MgGa2 (space group P6/mmm) / PET-OMat-S (machine-learned potential) / volume 19 Å³ per atom [measured: MgGa2 (P63/mmc): volume 19.01 Å³/atom (diffraction)]
Heusler ScPd2Sn (space group No. 225) / OFR2 / volume 17 Å³ per atom [measured: volume 17.19 Å³/atom (diffraction)]
Ag2PtCuAl2 (space group No. 5) / SOGGA11 (remark: doubtful: the cells may differ in a second way, such as a distortion that only some of them made, so their differences needn't come from the stated change) / volume 16 Å³ per atom
MgLa2SnO6 (space group No. 148), +1.6% strain applied along the [0001] axis / DFT-PBEsol / volume 13 Å³ per atom
GaAl2N3 (space group No. 139), +0.8% isotropic strain within the (001) plane / PET-OMAD-S (machine-learned potential) / volume 9 Å³ per atom
ZrTiGe2Sb2 (space group P4mm) / DFT-HSE06 / volume 20 Å³ per atom
Mg2SiO4 (space group No. 36), under an applied pressure of 5 GPa / DFT-HSE06 / volume 8 Å³ per atom [measured: Mg2SiO4 (Pnma) at ambient pressure: volume 10.37 Å³/atom (diffraction)]
YCuAs (space group No. 187) / DFT-r2SCAN / volume 19 Å³ per atom
Y3Au2Zn (space group No. 123) / BLYP / volume 24 Å³ per atom
BeZnBr4 (space group No. 23) / rVV10 / volume 28 Å³ per atom
Fe3PdB2 (space group No. 42) / SevenNet-l3i5 (machine-learned potential) / volume 10 Å³ per atom
TiAu4 (space group I4/m), +1.6% biaxial strain in the (110) plane / DFT-PBEsol / volume 17 Å³ per atom
Y2Se2Te (space group No. 71) / GAM / volume 34 Å³ per atom
fluorite-type PtAl2, +2.4% strain applied along the [111] axis / DFT-r2SCAN / volume 17 Å³ per atom [measured: unstrained PtAl2 (Fm-3m): volume 17.20 Å³/atom (diffraction)]
RbKAs2F8 (space group No. 5) / PET-MAD-S 1.6 (machine-learned potential) / volume 18 Å³ per atom
Ta2WAl3 (space group No. 166) / DFT-HSE06 / volume 16 Å³ per atom
Mg4SSeTe2 (space group No. 38) / DFT-PBEsol / volume 29 Å³ per atom
ZrNiCuAl (space group No. 216), +1.5% isotropic strain within the (001) plane / MS-PBEl / volume 15 Å³ per atom
Al2Ge2O7 (space group No. 12) / DFT-HSE06 / volume 11 Å³ per atom [measured: Al2Ge2O7 (C2/c): volume 11.39 Å³/atom (diffraction)]
B1-MoN / SevenNet-l3i5 (machine-learned potential) / volume 10 Å³ per atom [measured: MoN (P63mc): volume 10.01 Å³/atom (diffraction)]
Pb4SeS2Te (space group No. 65) / MACE-MPA-0 (machine-learned potential) / volume 30 Å³ per atom
NaInSTe (space group No. 9) / PET-MAD-S 1.6+D3(BJ) (machine-learned potential) / volume 31 Å³ per atom
Pd3Co2CuIn6 (space group No. 148) / DFT-r2SCAN / volume 19 Å³ per atom
HfZrSe2Te2 (space group No. 12), -1.6% isotropic strain within the (100) plane / HSE06+D3(BJ) / volume 26 Å³ per atom